formula  symmetry  system  method  remark  result  observed
CaLa6Te8  I4/mmm  neutral La vacancy, 30-atom cell, from the pure elements  DFT (LDA)  doubtful: it includes the strain energy of another functional's geometry  formation energy 2.70 eV  -
fluorite-type NiSi$_{2}$  -  -  DFT (r2SCAN)  -  lattice constant a 5.384 Å; density 4.889 g/cm³; mean distance to the nearest neighbour 2.331 Å; shortest distance between two atoms 2.331 Å  a = 5.406 Å (cubic Fm-3m, diffraction), density = 4.83 g/cm³
SrAg$_{4}$Ge$_{2}$  Cmmm  (100) surface plane, 8.8 Å thin film  DFT (r2SCAN)  -  work function 3.73 eV  -
WMo$_{2}$Ru$_{5}$  Fmm2  neutral $\mathrm{B_{i}}$, cell size N$_{atoms}$ = 32  r2SCAN+SOC  -  density of states within about 0.4 eV of the Fermi level 0.737 states/eV per atom  -